DFT results

formula	space group	case	measured	functional	remark	result
MgBe3Se4	P-43m	+3% biaxial strain in the (001) plane	-	rSCAN	-	calculated Eg (direct) 2.937 eV
SrGeF	R-3m	-	-	DFT-HSE06	-	calculated energy band gap 1.11 eV
TiNb2WC4	R3m	-	-	DFT-HSE06	-	density of states within about 0.2 eV of the Fermi energy 0.277 states/eV per atom
Sb6TeO12	R-3	-	-	DFT (LDA)	doubtful	mh* (harmonic average over directions) 1.964 m0
C5H4N2Se2	P21/m	-	-	HSE06+D3(BJ)	doubtful: it includes the strain energy of another functional's geometry	E_f 0.12 eV atom⁻¹
GeSn5N8	F-43m	-	-	DFT-PBEsol	-	B0 182 GPa
Y2ZrO2	I4/mmm	-	-	DFT-PBEsol	-	single-crystal elastic constant C33 68.28 GPa; single-crystal elastic constant C44 24.29 GPa; Poisson's ratio (Voigt–Reuss–Hill average) 0.271; polycrystalline longitudinal sound velocity 4.649 km/s; shear sound speed (polycrystalline) 2.607 km/s; θD^el 312.1 K
Y2Cr2B3	C2/m	-	-	PET-OMat-S (machine-learned potential)	-	lowest zone-center optical phonon frequency (negative if imaginary) 140.3 cm^-1
V2Pt3S4Se6	P3m1	(0001) in-plane biaxial strain of -1.5%	-	r²SCAN+D3(BJ)	-	density of states within about 0.4 eV of the Fermi energy 0.418 states/eV per atom; degree of spin polarisation around EF 65.68 %; maximum spin magnetic moment on a single atom 1.433 Bohr magnetons; energy difference ΔE with respect to the unstrained lattice 3.550 meV per atom; mean in-plane stress σ∥ (positive = tensile) -2.002 GPa
InGaO3	P61	uniaxial strain ε = -2% along [0001]	unstrained InGaO3 (P63/mmc): volume 11.42 Å³/atom (diffraction)	DFT-r2SCAN	-	average volume per atom 15.8 Å³ per atom
Pb6HgSTe6	R3m	-	-	DFT-HSE06	-	calculated energy band gap 0.66 eV
FeRhPdMn	I-4m2	-	-	r²SCAN-L	-	density of states within about 0.2 eV of the Fermi energy 0.619 states/eV per atom; mean carrier speed at the Fermi energy 3.593 10⁵ m/s; degree of spin polarisation around EF 24.98 %; maximum spin magnetic moment on a single atom 3.604 Bohr magnetons
InB2N3	P63/m	-	-	rVV10	-	mh* (harmonic average over directions) 1.767 m0
KTcBr6	R-3	-	-	PET-OMat-S (machine-learned potential)	-	E_f -0.82 eV atom⁻¹
ZrPd2Sb	P63/mmc	-	-	AM05	-	density of states within about 0.2 eV of the Fermi energy 0.627 states/eV per atom
ScB2 (scandium diboride)	C2/m	in the unit cell of ScC2	-	DFT-PBEsol	-	mean nearest-neighbour (NN) spacing 1.824 angstrom; B-site bond distance averaged over the first neighbor shell 1.560 angstrom